Calculated properties

Task: estimate the PBE+D3(BJ) result for a 2D sheet of Sc₂SeTe₂ (R-3m, rhombohedral) (3 ML).
Answer: density of states within about 0.2 eV of the Fermi level 0.113 states/eV per atom

Q: What does DFT (r2SCAN) give for the (110) face of FeNiP₄ (iron nickel phosphide) (P2/m, monoclinic) (10.0 Å thick) (remark: doubtful)?
A: The density of states within about 0.2 eV of the Fermi level is 0.221 states/eV per atom.

Q: What does DFT (PBEsol) give for VAu₄ intermetallic (I4/m, tetragonal)?
A: The density of states within about 0.2 eV of the Fermi level is 0.991 states/eV per atom, the spin polarisation near the Fermi level is 68.02 % and the largest spin moment on one atom is 2.113 μB.
Experimentally, it has an ordered moment of 1 μB (for V, pulsed-field magnetization).

Q: What does DFT (PBE) give for the (100) face of WMoSi₄ (tungsten molybdenum silicide) (C2/m, monoclinic) (3.9 Å thick)?
A: The density of states within about 0.2 eV of the Fermi level is 1.110 states/eV per atom.